First-principles data

| formula | symmetry | method | result | experimental value |
|---|---|---|---|---|
| HfV2O7 | Pa-3 | r2SCAN+U with independent particles and r2SCAN+U's gap, at 589 nm | birefringence at 589 nm (if below the direct band gap) 0.000; refractive index at 589 nm (for photon energies below the direct gap) 2.19 | - |
| AgHgSI | P2_12_12_1 | r2SCAN+rVV10 | mean atomic volume 28.9 Å^3/atom | AgHgSI (Pmma): volume = 29.06 Å³/atom (diffraction) |
| clinopyroxene CaZnGe2O6 | - | an independent-particle absorption spectrum (r2SCAN, shifted to HSE06's gap) | computed blueshift of the optical absorption onset from the electronic band gap 0.49 eV; birefringence at a wavelength of 589 nm 0.045; RI at 589 nm 1.82 | - |
| ordered MgSe0.5S0.5 | P-4m2 | DFT (r2SCAN) | LTC in the direction of easiest heat flow at 300 K from the phonon Boltzmann equation at the r2SCAN level 22.04 W/m-K | - |
| CoScTe | F-43m | DFT (r2SCAN) | K0 121 GPa | - |
| Mn3Ga2O8 | C2/m | r2SCAN+U with the gap of HSE06, with independent particles | thin-film extinction coefficient (k) at λ = 365 nm 0.37; real part of the film's complex refractive index at 365 nm 2.44 | - |
| SrLu2O4 | Pnma | DFT (r2SCAN) | εs 17.1 | - |
| YCuIn2 | I4/mmm | r2SCAN+rVV10 | ΔEf -0.46 eV atom⁻¹ | - |